Simulation summary

HSE06 gives the lanthanum niobium oxide LaNb$_{3}$O$_{9}$ [P2$_{1}$/m, no. 11] a magnetic moment per atom of 0.00 μB per atom. r²SCAN predicts that the (151) surface of NaHgIn4 [Cmmm] has a vacuum work function of 3.65 eV. HSE06 predicts that LaBi7Ti6O24 [P1] has a theoretical direct gap E$_{g}$^dir of 4.13 eV, a crystallographic density D$_{x}$ of 7.68 g/cc and an energy relative to competing phases of 1 meV atom⁻¹. r²SCAN predicts that intermetallic Ti$_{3}$Pt$_{2}$Zn [P$\bar{3}$m1, no. 164] has a theoretical energy gap of 0.00 eV. r²SCAN gives half-Heusler YNiBi [F$\bar{4}$3m, no. 216] a formation energy per atom of -0.76 eV/atom. an optimally tuned hybrid predicts that the scandium aluminum oxide Sc$_{3}$AlO$_{6}$ [R$\bar{3}$, no. 148] has a theoretical energy gap of 7.25 eV. HSE06 gives Al1 Cd1 N1 O1 [Pmc2$_{1}$, no. 26] a theoretical direct gap E$_{g}$^dir of 2.73 eV. strained cells' levels (r²SCAN, without spin-orbit coupling) predicts that In2 Si1 Te1 [I$\bar{4}$2d, no. 122] has a deformation potential E$_{def}$ of the valence band of 1.5 eV. r²SCAN predicts that huntite-type NdGa$_{3}$(BO$_{3}$)$_{4}$ has a V/N of 9.8 A^3/atom. In experiments on it, the volume is 9.77 Å³/atom (diffraction). r²SCAN gives the yttrium palladium indium germanide Y$_{4}$Pd$_{2}$InGe$_{4}$ [C2/m, no. 12] a crystallographic density D$_{x}$ of 7.06 g/cc, an energy relative to competing phases of -15 meV atom⁻¹, a cohesive energy (E$_{coh}$) of 4.83 eV/atom and a N(E$_{F}$) of 0.26 per eV per atom. linear response in r²SCAN gives the scandium zirconium nitride ScZr$_{2}$N$_{3}$ [Immm, no. 71] an electron-phonon coupling parameter λ$_{el}$-ph of 0.51. r²SCAN predicts that the rubidium platinum carbide Rb$_{2}$PtC$_{2}$ [P$\bar{3}$m1, no. 164] has a maximum directional lattice thermal conductivity at room temperature from the Boltzmann transport equation with r2SCAN of 16.56 W/mK. r²SCAN+U predicts that MnVSbO6 [Pbcn] has a bulk modulus of 151 GPa. r²SCAN predicts that the calcium iron nitride Ca$_{2}$Fe$_{2}$N$_{3}$ [C2/m, no. 12] has a maximum local magnetic moment of 2.84 Bohr magnetons, a saturation magnetization of 0.00 T and an energy of the lowest non-ferromagnetic order relative to the ferromagnetic state of -519 meV per magnetic atom. r²SCAN gives the scandium niobium carbide ScNb$_{3}$C$_{4}$ [Pm$\bar{3}$m, no. 221] a formation energy per atom of -0.71 eV/atom. r²SCANh gives wurtsalt ZnZrN2 [P3m1] a magnetic moment per atom of 0.00 μB per atom. PBEsol against the same mixture relaxed again predicts that the iron cobalt germanide Fe$_{2}$Co$_{3}$Ge [P$\bar{3}$m1, no. 164] (compare: mixture) has a PBEsol energy relative to the mixture of competing phases of -3 meV atom⁻¹. r²SCAN+rVV10 gives C40 HfSn$_{2}$ a bulk modulus of 105 GPa. r²SCAN predicts that the (11-22) surface of SrAgGe [P-6m2] has a γ$_{surf}$ of 0.64 J/m2. r²SCAN gives the (111) face of lutetium zirconium germanide LuZrGe$_{4}$ [Amm2, no. 38] a γ$_{surf}$ of 1.27 J/m2. Boltzmann equation in the hybrid HSE06, with Li's mass set to 23 gives Li1 O6 Ta1 Te1 [R3, no. 146] (temperature: 300, mass of: Li, mass: 23.0) a direction-averaged lattice thermal conductivity κ$_{lat}$ at room temperature from the HSE06 phonon BTE with one element's atomic mass altered of 7.68 W/mK, a lattice thermal conductivity along the most conductive direction at room temperature from the Boltzmann transport equation (HSE06, atomic mass of one element changed) of 10.25 W/mK, a smallest eigenvalue of κ$_{lat}$ (HSE06, phonon BTE, T = 300 K, one element's mass altered) of 6.39 W/mK, a κ$_{ph}$ along the most conductive direction divided by κ$_{ph}$ along the least conductive at room temperature (Peierls–Boltzmann equation, HSE06, one element's mass artificially changed) of 1.60, a directionally averaged lattice thermal conductivity of the isotopically pure crystal at room temperature from the Boltzmann transport equation using HSE06, with an altered atomic mass for one element of 7.73 W/mK and an average fractional linewidth Γ/ω at room temperature from the HSE06 phonon BTE with a fictitious mass for one atomic species of 2.14 %. r²SCAN predicts that the barium gold antimonide BaAuSb [P6$_{3}$/mmc, no. 194] has a magnetic moment per atom of 0.00 μB per atom. LDA gives the lead mercury selenide PbHgSe [Cmme, no. 67] a formation energy per atom of -0.29 eV/atom. r²SCAN gives intermetallic LiTiPd$_{6}$ [P4/mmm, no. 123] a minimum over directions of the phonon-limited resistivity ρ at room temperature (r2SCAN, with SOC correction if any) of 26.42 μΩ·cm.